Simulation summary

ScCo8Ru8InAl14 (P-4m2) | DFT (r2SCAN) | largest site-resolved magnetic moment 0.95 μ_B | magnetisation μ0M 0.00 T | magnitude of the spin polarization at the Fermi level 0.00 % | magnetic energy difference ΔE = E_other − EFM (lowest-energy other order) -19 meV per magnetic atom
Ni2Pt2B (P63/mmc) | DFT (r2SCAN) (remark: the magnetic order is undecided) | largest site-resolved magnetic moment 0.13 μ_B | magnetisation μ0M 0.07 T | magnitude of the spin polarization at the Fermi level 18 % | magnetic energy difference ΔE = E_other − EFM (lowest-energy other order) 1 meV per magnetic atom
hexagonal Pr7CoNi28Ru6 (P-6, No. 174) | DFT (r2SCAN) (remark: 4f moments left out; the magnetic order is undecided) | largest site-resolved magnetic moment 1.96 μ_B | magnetisation μ0M 0.35 T | magnitude of the spin polarization at the Fermi level 26 % | magnetic energy difference ΔE = E_other − EFM (lowest-energy other order) 3.2 meV per magnetic atom
orthorhombic Mn3Os2Si (Immm, No. 71) | DFT (r2SCAN) | largest site-resolved magnetic moment 3.59 μ_B | magnetisation μ0M 0.01 T | magnitude of the spin polarization at the Fermi level 45 % | magnetic energy difference ΔE = E_other − EFM (lowest-energy other order) -201 meV per magnetic atom
tetragonal Pd3Cu (I4/mmm, No. 139) | DFT (r2SCAN) (remark: the magnetic order is undecided) | largest site-resolved magnetic moment 0.21 μ_B | magnetisation μ0M 0.11 T | magnitude of the spin polarization at the Fermi level 13 % | magnetic energy difference ΔE = E_other − EFM (lowest-energy other order) 1 meV per magnetic atom
MnMoO4 (Cmcm) | r²SCAN+U | largest site-resolved magnetic moment 4.18 μ_B | magnetisation μ0M 0.00 T | magnetic energy difference ΔE = E_other − EFM (lowest-energy other order) -7 meV per magnetic atom
hexagonal Ni (P63/mmc, No. 194) | DFT (r2SCAN) | largest site-resolved magnetic moment 0.82 μ_B | magnetisation μ0M 0.81 T | magnitude of the spin polarization at the Fermi level 78 % | magnetic energy difference ΔE = E_other − EFM (lowest-energy other order) 57 meV per magnetic atom; vs experiment: Ni (Fm-3m): ordered moment = 0.6 μB (for Ni, reduced to saturation at 0 K), saturation magnetisation = 0.641 T (0 K)
rhombohedral VMoO3 (R-3, No. 148) | r²SCAN+U | largest site-resolved magnetic moment 1.65 μ_B | magnetisation μ0M 0.00 T
monoclinic Ni2V2O7 (P21/c, No. 14) | r²SCAN+rVV10 | largest site-resolved magnetic moment 1.61 μ_B | magnetisation μ0M 0.00 T | magnetic energy difference ΔE = E_other − EFM (lowest-energy other order) -7 meV per magnetic atom
Y2Co3Ga (P63/mmc) | DFT (r2SCAN) | largest site-resolved magnetic moment 1.76 μ_B | magnetisation μ0M 0.47 T | magnitude of the spin polarization at the Fermi level 57 % | magnetic energy difference ΔE = E_other − EFM (lowest-energy other order) 7 meV per magnetic atom
monoclinic Mg2FeTi3N6 (C2/m, No. 12) | DFT (r2SCAN) | largest site-resolved magnetic moment 3.56 μ_B | magnetisation μ0M 0.00 T | magnitude of the spin polarization at the Fermi level 0.00 % | magnetic energy difference ΔE = E_other − EFM (lowest-energy other order) -10 meV per magnetic atom
tetragonal SrCaCuO2I2 (I4mm, No. 107) | r²SCAN+U+rVV10 | largest site-resolved magnetic moment 0.58 μ_B | magnetisation μ0M 0.00 T | magnetic energy difference ΔE = E_other − EFM (lowest-energy other order) -165 meV per magnetic atom
CuMnVO4 (Cmcm) | DFT (r2SCAN) | largest site-resolved magnetic moment 4.10 μ_B | magnetisation μ0M 0.00 T | magnetic energy difference ΔE = E_other − EFM (lowest-energy other order) -15 meV per magnetic atom
D019 Fe3Sn (P63/mmc, No. 194) | DFT (r2SCAN) | largest site-resolved magnetic moment 2.78 μ_B | magnetisation μ0M 1.64 T | magnitude of the spin polarization at the Fermi level 33 % | magnetic energy difference ΔE = E_other − EFM (lowest-energy other order) 49 meV per magnetic atom; vs experiment: ordered moment = 2.2 μB (for Fe, saturation magnetisation), saturation magnetisation = 1.48 T (300 K)
cubic FeOsIrGe (F-43m, No. 216) | DFT (r2SCAN) | largest site-resolved magnetic moment 3.32 μ_B | magnetisation μ0M 0.94 T | magnitude of the spin polarization at the Fermi level 58 % | magnetic energy difference ΔE = E_other − EFM (lowest-energy other order) 48 meV per magnetic atom
monoclinic Cu4NiPt4IrTe11I4 (C2/m, No. 12) | r²SCAN+rVV10 | largest site-resolved magnetic moment 0.37 μ_B | magnetic energy difference ΔE = E_other − EFM (lowest-energy other order) -11 meV per magnetic atom